In experiments on Al0.75Ga0.25N (alloy, wurtzite, P63mc), the band gap is 5.25 eV (film, 300 K, deep-UV photoluminescence).
Q: What does GW (G0W0@PBE) give for GaAl3N4 in P3m1 (+1.5% biaxial strain in the (0001) plane)?
A: The theoretical minimum direct band gap is 4.700 eV.

Task: estimate the GGA-PBEsol result for RuCo3NiSi10 in No. 8.
Answer: average volume per atom 13 Å³ per atom

Experimentally, FePS3 (C2/m) has an ordered moment of 4.52 μB (monoclinic layered, single crystal, for Fe, 2 K, single-crystal neutron diffraction).
Q: What does rVV10 give for iron thiophosphate (FePS3) in No. 12?
A: The largest local magnetic moment (spin contribution) is 3.296 μB.

Q: What does GGA-PBEsol give for Zn4SSeTe2 in Pm?
A: The mass density is 5.364 g cm⁻³, the mean distance to the closest neighbouring atom is 2.432 angstrom, the unit-cell parameter a is 6.717 angstrom, the cell parameter along the b axis is 4.088 angstrom, the lattice parameter c is 7.077 angstrom and the angle β between the conventional lattice vectors a and c is 90.02 °.

Task: estimate the DFT-LDA result for Fe2Pt3 in No. 166 (remark: doubtful).
Answer: net magnetic moment μ 1.0 Bohr magnetons per atom

Q: What does GGA-PBEsol give for BiAlO3 in P63/mmc (on the lattice of InAlO3) (remark: without LO-TO splitting)?
A: The top zone-centre optical mode is 962 1/cm.

Measurements on unstrained BaTiO3 (tetragonal, P4mm) find a band gap of 3.3 eV.
Q: What does WC give for tetragonal BaTiO3 in P4mm (-3.6% biaxial strain in the (001) plane)?
A: The theoretical E_gap is 1.8 eV.

Q: What does rigid-ion Morse (force field) give for rutile germanium(IV) oxide in No. 136 (shear strain of +2.25% between the [110] and [001] directions)?
A: The frequency of the lowest Γ-point optical mode (negative values denote imaginary frequencies) is 215.0 1/cm.

Task: estimate the PBE+U result for Cs4CrO4 in C2/c.
Answer: largest local magnetic moment (spin contribution) 1.980 μB

Task: estimate the GGA-PBEsol result for HfZrO4 in P21/c (-1.5% biaxial strain in the (001) plane).
Answer: average volume per atom 12 Å³ per atom

Task: estimate the GGA-PBEsol result for Ca2TiPbO6 in No. 123 (remark: doubtful).
Answer: hole effective mass (harmonic mean over directions) 0.545 m0

Q: What does rev-vdW-DF2 give for ScBN2 in No. 156?
A: The theoretical minimum direct band gap is 2.327 eV.

Q: What does PBE+D3(BJ) give for aluminium nitride (AlN) (under 3 GPa)?
A: The CBM effective mass is 0.31 m0.

Q: What does MACE-MPA-0 (machine-learned potential) give for GaAlS3 in No. 167?
A: The C44 is 21.97 GPa.

Task: estimate the SevenNet-l3i5 (machine-learned potential) result for HgBa2MnO4 in No. 123 (remark: without LO-TO splitting).
Answer: top zone-centre optical mode 422 1/cm

Task: estimate the GGA-PBEsol result for AcCl3 in P63/m (on the lattice of AcBr3).
Answer: total (electronic + ionic) dielectric constant 10